DFT results

| Crystal | Space group | Functional | V/N [A^3/atom] | lab value |
|---|---|---|---|---|
| Ni3 Sb4 Th3 | P-4m2 | r²SCAN | 23.2 | - |
| Ga9 K7 S16 | P1 | r2SCAN+rVV10 | 24.3 | - |
| Ca1 O6 Ta2 | Pbcn | r²SCAN | 12.6 | Ca1 O6 Ta2 (Pnma): volume 12.41 Å³/atom (diffraction) |
| Al1 O1 Sn1 Ta1 Ti5 | Pmn21 | r²SCAN | 15.7 | - |
| TiGe2O6 | C2/c | r²SCAN | 12.9 | - |
| ScAlO3 perovskite | Pnma | r2SCAN0 | 9.1 | volume 9.30 Å³/atom (293 K, diffraction) |
| B12 Ga4 Hf12 Sn5 | P31m | r²SCAN | 15.0 | - |
| TlBi7V8O32 | P2 | r²SCAN | 13.2 | - |
| Pd5AuPb2 | P4/mmm | r²SCAN | 17.3 | - |
| Ba1 Cu4 K1 Na1 O8 | Pmmn | r²SCAN | 15.5 | - |
| B4 K1 O6 | P-3 | r²SCAN | 11.9 | - |
| Li1 N2 Nb1 | Pnma | r²SCAN | 11.8 | - |
| AgCuF3 | Pnma | r²SCAN | 12.5 | - |
| Mn1 Ru3 Si2 Ti2 | P-4m2 | r²SCAN | 12.9 | - |
| Ce1 O4 Th1 | P4/mmm | GGA-PBEsol | 13.7 | - |
| C3 Te2 Tm6 | C2/m | r2SCAN+rVV10 | 21.9 | - |
| Cs4 O5 Te1 | C2 | r²SCAN | 24.3 | - |
| Ti2Ta18Hg3Cd | P4mm | r²SCAN | 18.4 | - |
| Al2 Cu1 Pt1 | Fm-3m | GGA-PBEsol | 13.6 | - |
| Ge23 Hf7 Nb42 | Pm | r²SCAN | 17.5 | - |
| Al4 Cd2 S7 | Fmm2 | r2SCAN+rVV10 | 22.5 | - |
| As2 O5 | C2/c | HSE | 12.3 | As2 O5 (P212121): volume 12.07 Å³/atom (diffraction) |
| F6 O5 Sn4 | C2/m | r2SCAN+rVV10 | 12.5 | - |
| Ca2 Li1 Mg11 N12 Sr3 Y1 | Cm | r²SCAN | 13.5 | - |
| Ca1 In16 Na1 Ni16 Pr6 | C2/m | GGA-PBEsol | 19.7 | - |
| HgZnGa3As3Se2 | Pmn21 | r2SCAN+rVV10 | 23.6 | - |
| hcp Cd | - | r2SCAN+rVV10 | 21.2 | volume 21.59 Å³/atom (diffraction) |
| Au1 Mo2 N1 | R-3m | r²SCAN | 13.3 | - |
| Cs1 Sc2 Te4 Y1 | R-3m | r²SCAN | 32.0 | - |
| Al2(CN2)3 | R-3c | HSE | 10.7 | - |
| Al1 B4 Fe3 Mn2 | Pmmm | r²SCAN | 9.0 | - |
| Ge1 Ni8 Si7 | P-1 | r²SCAN | 12.1 | - |